Computed values

When Sc3PtAu2Si2Sb [Imm2] is calculated with r²SCAN, the G-modulus is 53 GPa and the elastic modulus (E) is 137 GPa.
When Ta2Ir2InSb [I-42d] is calculated with r²SCAN, the G-modulus is 80 GPa and the elastic modulus (E) is 211 GPa.
We ran r2SCAN+rVV10 on AgZn2InSe4 [I-4] and found that its G-modulus is 20 GPa and its elastic modulus (E) is 55 GPa.
We ran r2SCAN+rVV10 on InPSe2S2 [P-4] and found that its G-modulus is 14 GPa and its elastic modulus (E) is 35 GPa.
In the lab, MgCO3 (R-3c) shows a shear modulus of 68 GPa (Voigt-Reuss-Hill average of ultrasonic constants) and a Young's modulus of 169.7 GPa (magnesite). When magnesite (MgCO3) [R-3c] is calculated with r2SCAN+rVV10, the G-modulus is 74 GPa and the elastic modulus (E) is 185 GPa.
We ran r2SCAN+rVV10 on ordered Cs0.75Rb1.25SHI [R3m] and found that its G-modulus is 5 GPa and its elastic modulus (E) is 13 GPa.
When MnPtSb [F-43m] is calculated with r²SCAN, the G-modulus is 35 GPa and the elastic modulus (E) is 96 GPa.
When NdRhSn [P-62m] is calculated with r²SCAN, the G-modulus is 34 GPa and the elastic modulus (E) is 93 GPa.
When ordered ZnSb1.5As0.5 [P4_1] is calculated with r²SCAN, the G-modulus is 26 GPa and the elastic modulus (E) is 66 GPa.
When CuCl2 [Pnma] is calculated with r2SCAN+rVV10, the G-modulus is 14 GPa and the elastic modulus (E) is 35 GPa.
We ran r²SCAN on Ba3LaAlGeO8 [P2_1/m] and found that its G-modulus is 27 GPa and its elastic modulus (E) is 74 GPa.
When Mg2CdTe3 [P3m1] is calculated with r2SCAN+rVV10, the G-modulus is 13 GPa and the elastic modulus (E) is 36 GPa.
When IrV3O8 [Pmmm] is calculated with r2SCAN+U, the G-modulus is 116 GPa and the elastic modulus (E) is 303 GPa.
We ran r²SCAN on SrLu3AlSiO9 [P2_1/c] and found that its G-modulus is 74 GPa and its elastic modulus (E) is 185 GPa.
When ThMn3CoP12 [R-3] is calculated with r²SCAN, the G-modulus is 126 GPa and the elastic modulus (E) is 297 GPa.
We ran r²SCAN on ordered Sr0.25Ca0.75O [Pm-3m] and found that its G-modulus is 74 GPa and its elastic modulus (E) is 182 GPa.
When NpNbO6 [R-3] is calculated with r²SCAN, the G-modulus is 47 GPa and the elastic modulus (E) is 96 GPa.
When Ba3Y2Ge2Se4 [R-3m] is calculated with r2SCAN+rVV10, the G-modulus is 22 GPa and the elastic modulus (E) is 58 GPa.
As measured, Zr3N4 (Pnma) has a Young's modulus of 171.5 GPa (film, mean of five paired hardness and modulus readings). We ran r²SCAN on o-Zr3N4 and found that its G-modulus is 97 GPa and its elastic modulus (E) is 250 GPa.
We ran r²SCAN on Cu3Cd2Zn [P6_3/mmc] and found that its G-modulus is 49 GPa and its elastic modulus (E) is 128 GPa.
We ran r2SCAN+D4 on Ge2Si3As [R-3m] and found that its G-modulus is 39 GPa and its elastic modulus (E) is 94 GPa.
We ran r2SCAN+U on Cu2Pd3O5 [Cccm] and found that its G-modulus is 41 GPa and its elastic modulus (E) is 115 GPa.
We ran r²SCAN on Y4ZrRuRhN [C2] and found that its G-modulus is 35 GPa and its elastic modulus (E) is 94 GPa.
We ran r²SCAN on CaPt2AuB [P4/nmm] and found that its G-modulus is 53 GPa and its elastic modulus (E) is 143 GPa.